When Pt3Si8Ta5 (Pm, #6) (biaxial ε_∥ = +1.5%, (001) plane) is calculated with WC, the calculated bandgap is 0.00 eV.

We ran r²SCAN+rVV10 on ordered CdSe0.25Te0.75 (Pmm2, #25) and found that its calculated bandgap is 1.00 eV.

When NbSi4Ti3 (Pmmm, #47) (+1.5% equibiaxial strain in (100), other strain components zero) is calculated with LDA, the calculated bandgap is 0.00 eV.

We ran r2SCAN on ordered AlTe0.5Se0.5 (P4/mmm, #123) and found that its calculated bandgap is 0.00 eV.

When wurtzite GaAs (P63mc) is calculated with HSE06, the calculated bandgap is 0.97 eV. As measured, GaAs (phase not stated) has a band gap of 1.4 eV (n+ layer, rounded value).

We ran WC on CuTa (R-3m, #166) (biaxial ε_∥ = +2.25%, (0001) plane) and found that its calculated bandgap is 0.00 eV.

When ordered PbZnSe0.5S0.5Te (P3m1, #156) is calculated with optB88-vdW+U, the calculated bandgap is 0.58 eV.

We ran HSE06@PBE on ordered In0.75Al0.25N (C2/m, #12) (uniaxially strained by +1% along [001]) and found that its calculated bandgap is 1.55 eV.

When layered perovskite LaLiNb2O7 (I-4m2, #119) is calculated with HSE06, the calculated bandgap is 3.07 eV.

When ordered Li9Si1.5Ge2.5 (P3m1, #156) is calculated with r2SCAN, the calculated bandgap is 0.00 eV.

We ran PBE+D3 on Li2O4PbSi (Pmmm, #47) and found that its calculated bandgap is 0.00 eV.

When CNb2S MAX phase is calculated with rSCAN, the calculated bandgap is 0.00 eV. In the lab, CNb2S (P63/mmc) shows a band gap of 0 eV (a metal, no gap).

When H2Mg4O5 (P-3m1, #164) is calculated with HSE06@PBE, the calculated bandgap is 6.16 eV.

When CSiW2 (R-3m, #166) (at 4.5 gigapascals) is calculated with r2SCAN, the calculated bandgap is 0.00 eV.

We ran SCAN on Co4Rh (R-3m, #166) and found that its calculated bandgap is 0.00 eV.

We ran WC on O2SSr3 (P-3m1, #164) and found that its calculated bandgap is 2.17 eV.

When BInNSb (R3m, #160) is calculated with vdW-DF-C09, the calculated bandgap is 0.00 eV.

When Sn2GeSi7 (R3m) (+3% biaxial strain in the (0001) plane) is calculated with rev-vdW-DF2, the calculated bandgap is 0.00 eV.

When monoclinic LiO2Y (biaxial ε_∥ = +2.4%, (001) plane) is calculated with GLLB-SC, the calculated bandgap is 7.50 eV.

When AlAsBBi (P3m1, #156) is calculated with PBEsol, the calculated bandgap is 0.00 eV.

When cubic perovskite BaMoO3 (Pm-3m) (+2% biaxial strain in the (110) plane) is calculated with PBEsol, the calculated bandgap is 0.00 eV.

We ran HSE06@PBE on a sheet of O4Sn3Zn (biaxially strained in plane by +3%) and found that its calculated bandgap is 3.37 eV.

When BN (Fmm2, #42) (biaxial ε_∥ = -0.75%, (010) plane) is calculated with HSE06@PBE, the calculated bandgap is 4.65 eV. Measurements on unstrained BN (phase not stated) find a band gap of 5.9 eV (298 K).

When BGaNP (P-6m2, #187) is calculated with PBE+D3, the calculated bandgap is 0.45 eV.

We ran LDA on MgOSSr (R3m, #160) (at 12 gigapascals) and found that its calculated bandgap is 2.30 eV.

We ran HSE06@PBE on Li8SrCdB4O12 (P2/m) and found that its calculated bandgap is 5.28 eV.

When ordered Cd0.5Mg0.5BrI (Pmm2, #25) (+3.6% shear, axes [010] and [001]) is calculated with HSE06@PBE, the calculated bandgap is 3.19 eV.

When ordered W0.75Mo0.25Se2 (Imm2, #44) (-2.25% equibiaxial strain in (010), other strain components zero) is calculated with PBE+D3(BJ), the calculated bandgap is 0.83 eV.

When Au4Br2ClN3 (C2, #5) (uniaxially strained by +3% along [100]) is calculated with PBE, the calculated bandgap is 0.00 eV.

We ran HSE03 on Ge2O5SnZn (P3m1, #156) and found that its calculated bandgap is 0.00 eV.

When AgLaOSe (P3m1, #156) (cell parameters taken from LaAgOTe) is calculated with r²SCAN+D3(BJ)-ATM, the calculated bandgap is 0.00 eV.

We ran HSE06 on 1T-SSeSn and found that its calculated bandgap is 1.33 eV. Measurements on SSeSn (alloy, P-3m1) find a band gap of 1.59 eV (nanostructure, diffuse reflectance).